First-principles data

MgAg2Al (Fm-3m)
functional: rev-vdW-DF2
density of states N(E) averaged over approximately E<sub>F</sub> ± 0.2 eV: 0.211 states/eV per atom
⟨v<sub>F</sub>⟩: 13.26 10⁵ m/s

ordered InP<sub>0.6</sub>Sb<sub>0.4</sub> (Cm)
functional: HSE06
calculated highest occupied to lowest unoccupied eigenvalue gap: 0.085 eV

barium strontium niobium oxide (BaSrNb<sub>2</sub>O<sub>6</sub>) (Fm-3m), neutral O self-interstitial (O<sub>i</sub>), 30-atom cell
functional: PBEsol
largest host-atom relaxation distance: 1.051 Å

SnBiSbTe<sub>4</sub> (C2/m), two-dimensional structure, 1 layer
functional: rev-vdW-DF2
CBM depth below vacuum: 4.49 eV

scandium aluminum nitride (Sc<sub>2</sub>AlN<sub>3</sub>) (I4/mmm), (001) slab, 6.5 Å film
functional: PBE
valence band maximum below the vacuum level: 3.03 eV

LuInAsCl, neutral antisite As on the In sublattice (As<sub>In</sub>) in a sheet, 36-atom cell, from the pure elements
functional: r2SCAN
remark: doubtful: it includes the strain energy of another functional's geometry
E<sub>f</sub>: 1.81 eV

NaBiSSe (R3m)
functional: PBE+D3(BJ)
average electron effective mass: 0.20 m_e

barium titanium germanide (BaTiGe) (P4/nmm), In atom occupying a Ge lattice site (In<sub>Ge</sub>), under -1.6% of biaxial strain in the (001) plane, 25% In
functional: PBE
density of states N(E) averaged over approximately E<sub>F</sub> ± 0.4 eV: 1.329 states/eV per atom

manganese bismuth telluride (MnBi<sub>2</sub>Te<sub>4</sub>) (R-3m)
functional: PBE+D3(BJ)
largest single-site spin moment (m<sub>max</sub>): 4.171 Bohr magnetons
expt.: ordered moment = 4.04 μB (for Mn, 10 K, neutron powder diffraction)

tungsten sulfide (WS<sub>2</sub>) (P6<sub>3</sub>/mmc), P atom occupying a S lattice site (P<sub>S</sub>), 1 in 16
functional: GFN1-xTB (tight binding)
calculated maximum bandgap in the neighbourhood of the Fermi energy: 0.971 eV
calculated highest occupied to lowest unoccupied eigenvalue gap: 0.000 eV
expt.: WS2 (layered van der Waals crystal, P63/mmc): band gap = 1.4 eV (300 K, ionic liquid-gated ambipolar transistor transfer curves)

hcp Y
functional: r2SCAN
remark: doubtful
⟨v<sub>F</sub>⟩: 2.884 10⁵ m/s

strontium zirconium titanium oxide (Sr<sub>2</sub>ZrTiO<sub>6</sub>) (I4/m)
functional: PBEsol
length of lattice vector a: 5.618 Å
unit-cell parameter c: 8.085 Å
volumetric mass density: 5.340 g/cc
average nearest-neighbor distance: 2.099 Å
minimum distance between any two atoms: 1.960 Å

barium platinum silicide (BaPtSi<sub>3</sub>) (I4mm)
functional: r2SCAN
density of states N(E) averaged over approximately E<sub>F</sub> ± 0.4 eV: 0.312 states/eV per atom

ordered In<sub>0.5</sub>Ga<sub>0.5</sub>Sb (P3m1)
functional: PBE+D3
remark: doubtful: it includes the strain energy of another functional's geometry
ΔE<sub>f</sub>: -0.11 eV per atom

Hf<sub>2</sub>NP (R-3m)
functional: PBE
length of lattice vector a: 3.408 Å
unit-cell parameter c: 17.54 Å

monoclinic Ni<sub>3</sub>Se<sub>4</sub>, (110) slab, 3.5 Å film
functional: PBEsol
remark: doubtful: it includes the strain energy of another functional's geometry
surface energy per unit area: 0.73 J m⁻²

cadmium chromium sulfide (CdCr<sub>2</sub>S<sub>4</sub>) (I4<sub>1</sub>/amd), Bi atom occupying a Cd lattice site (Bi<sub>Cd</sub>), 1 in 4
functional: PET-OMat-S (machine-learned potential)
substitution energy E<sub>sub</sub>: 1.69 eV

GeSb2Te4, sheet
functional: r2SCAN
remark: doubtful
CBM depth below vacuum: 4.17 eV

tantalum niobium nitride (TaNb<sub>5</sub>N<sub>6</sub>) (Cm)
functional: r2SCAN
density of states N(E) averaged over approximately E<sub>F</sub> ± 0.4 eV: 0.187 states/eV per atom

InB<sub>3</sub>P<sub>2</sub>Sb<sub>2</sub> (Pm), Se atom occupying a Sb lattice site (Se<sub>Sb</sub>) (3-fold site), 12.5% Se
functional: PBEsol
density of states N(E) averaged over approximately E<sub>F</sub> ± 0.4 eV: 0.253 states/eV per atom

ordered InP<sub>0.25</sub>As<sub>0.75</sub> (Pmm2)
functional: PET-OMat-S (machine-learned potential)
average volume per atom: 28.8 Å³ per atom

tantalum molybdenum selenide (TaMoSe<sub>4</sub>), two-dimensional structure
functional: PBEsol
work function Φ: 5.47 eV

YScSiO<sub>5</sub> (C2), neutral vacancy on the O sublattice (V<sub>O</sub>) (site 9 of 10), 32-atom cell, from the pure elements
functional: r2SCAN
E<sub>f</sub>: 6.16 eV

Si<sub>2</sub>As<sub>2</sub>O (Cmc2<sub>1</sub>), (010) slab, 12.6 Å film
functional: PBE+D3
CBM depth below vacuum: 4.57 eV

tungsten iridium oxide (WIr<sub>3</sub>O<sub>8</sub>) (Immm)
functional: PBE
density of states N(E) averaged over approximately E<sub>F</sub> ± 0.4 eV: 0.449 states/eV per atom

ordered InP<sub>0.8</sub>As<sub>0.2</sub> (Imm2), (100) slab, 4.2 Å film
functional: RPBE
valence band maximum below the vacuum level: 5.14 eV

SnGeBi<sub>4</sub>Te<sub>8</sub> (P-1), two-dimensional structure, 1 layer
functional: HSE06@PBE
calculated VBM–CBM gap: 1.06 eV

niobium titanium oxide (Nb<sub>3</sub>TiO<sub>8</sub>) (Cmmm), (010) slab, 3.5 Å film
functional: PW91
density of states N(E) averaged over approximately E<sub>F</sub> ± 0.2 eV: 0.627 states/eV per atom

LaO6RuSr2 (No. 148), neutral antisite lanthanum on the strontium sublattice (La_Sr), 30-atom host supercell, chemical potentials taken from the elemental phases
functional: r2SCAN
remark: not the ground state; doubtful: it includes the strain energy of another functional's geometry
E<sub>f</sub>: -1.61 eV

Ta3Mo3N4 (P4mm), (110) surface, 4.3 Å film
functional: PBE
density of states N(E) averaged over approximately E<sub>F</sub> ± 0.2 eV: 0.900 states/eV per atom

GeSi3O8 (Cmmm)
functional: SevenNet-0+D3(BJ) (machine-learned potential)
ΔE<sub>f</sub>: -2.50 eV per atom

ordered Hf<sub>0.5</sub>Zr<sub>0.5</sub>S<sub>2</sub> (C2/m)
functional: PBE+D3(BJ)
average interlayer distance d: 5.730 Å